Q: What does PET-OMAD-S (machine-learned potential) give for Sc4GaN5 (scandium gallium nitride) in I4/mmm?
A: The bulk elastic modulus is 195 GPa.

Q: What does MACE-MPA-0 (machine-learned potential) give for the Ta-W-Mo-Cu compound TaWMo3Cu in R3m (remark: without LO-TO splitting)?
A: The highest phonon wavenumber at q = 0 (without LO–TO splitting) is 294 cm-1.

Q: What does LDA give for Ca2FeSnO6 in P4/mmm (on the lattice of Sr2FeSnO6) (remark: doubtful)?
A: The electronic density of states near the Fermi level (within about 0.2 eV) is 0.111 states/eV per atom and the spin polarization around the Fermi energy is -16.70 %.

Q: What does rev-vdW-DF2 give for Pb2CGe in P3m1 (at 4 gigapascals)?
A: The electronic density of states near the Fermi level (within about 0.4 eV) is 0.370 states/eV per atom.

Q: What does PBEsol give for a sheet of PtS2?
A: The average nearest-neighbor distance ⟨d_NN⟩ is 2.378 angstrom, the thickness between the outermost atoms is 2.442 angstrom, the unit-cell edge length a is 3.535 angstrom and the ⟨d_NN⟩ (S site, 3-fold coordination) is 2.378 angstrom.

Q: What does RPBE give for a nanosheet of BiSbSeTe2 (remark: doubtful)?
A: The EA is 4.45 eV.

Q: What does PET-MAD-S 1.6 (machine-learned potential) give for NbZrTi2Si8 (niobium zirconium titanium silicide) in Amm2 (remark: without LO-TO splitting)?
A: The highest phonon wavenumber at q = 0 (without LO–TO splitting) is 457 cm-1.

Q: What does PET-OMAD-S (machine-learned potential) give for the Ba-Pt-Zn-Ga compound BaPtZnGa in R3m?
A: The bulk elastic modulus is 56 GPa.

Q: What does SevenNet-l3i5 (machine-learned potential) give for LiBiNb2O6 in P4/mmm?
A: The lowest optical-branch frequency at the BZ center (negative for an imaginary mode) is -172.5 cm-1.

Task: estimate the PET-OMAD-S (machine-learned potential) result for Cu3As (copper arsenide) in Pm-3m.
Answer: cell volume per atom 12.6 Å3/atom
In the lab, Cu3As (P-3c1) shows a volume of 13.48 Å³/atom (diffraction).

Task: estimate the LDA result for Se in Pmma (under biaxial strain of +3% in the (001) plane, other dimensions fixed).
Answer: electronic density of states near the Fermi level (within about 0.2 eV) 0.527 states/eV per atom and ⟨v_F⟩ 8.978 10⁵ m/s

Task: estimate the PET-OMat-S+D3(BJ) (machine-learned potential) result for GaF3 in R-3c.
Answer: cell volume per atom 11.9 Å3/atom
When it is measured, the volume is 11.77 Å³/atom (293 K, diffraction).

Task: estimate the HSE06@PBE result for GaAlAs2 (gallium aluminum arsenide) in C222.
Answer: calculated E_g 1.66 eV

Task: estimate the PBE+U result for the Gd-La-Ni compound Gd2LaNi9 in R-3m.
Answer: largest local magnetic moment (spin contribution) 6.950 μ_B

Task: estimate the PW91 result for MgGeN2 in P3m1 (-0.8% uniaxial deformation along [0001]).
Answer: cell volume per atom 12.5 Å3/atom

Q: What does HSE06 give for a sheet of Sb2Te3?
A: The ionisation energy is 5.33 eV.

Task: estimate the PBE+D3(BJ) result for GaSBr in Pmmn (uniaxially strained by -3.6% along [010], zero transverse strain).
Answer: calculated smallest valence-to-conduction band gap at the same k-point 1.282 eV

Task: estimate the LDA result for HfRuV2S8 in P2/m.
Answer: ⟨d_NN⟩ (Ru site, 6-fold coordination) 2.325 angstrom

Q: What does PET-OMat-S (machine-learned potential) give for body-centered cubic Au?
A: The cell volume per atom is 18.0 Å3/atom.
Measurements on Au (Fm-3m) find a volume of 16.88 Å³/atom (293 K, diffraction).

Task: estimate the MACE-MPA-0 (machine-learned potential) result for CsPbBr3 (cesium lead bromide) in I4/mcm.
Answer: E − E(Pm-3m) -13.17 meV per atom

Q: What does MACE-MPA-0+D3(BJ) (machine-learned potential) give for WMoS3Se in P3m1 (under biaxial strain of +0.5% in the (0001) plane)?
A: The E_strain is 0.833 meV per atom and the half-trace of the in-plane stress tensor (compression negative) is 1.435 GPa.

Q: What does PBE give for a sheet of W2Se3Te (+0.75% uniaxial strain in its plane, at right angles to a shortest lattice vector) (remark: doubtful)?
A: The ionisation energy is 5.18 eV.

Q: What does B3LYP give for Li12Sc4SO11 in Amm2?
A: The calculated E_g is 1.41 eV.

Task: estimate the PBE result for CdZnTe2 (cadmium zinc telluride) in P-4m2 (+0.8% uniaxial deformation along [001]).
Answer: electron effective mass m* 0.06 m_e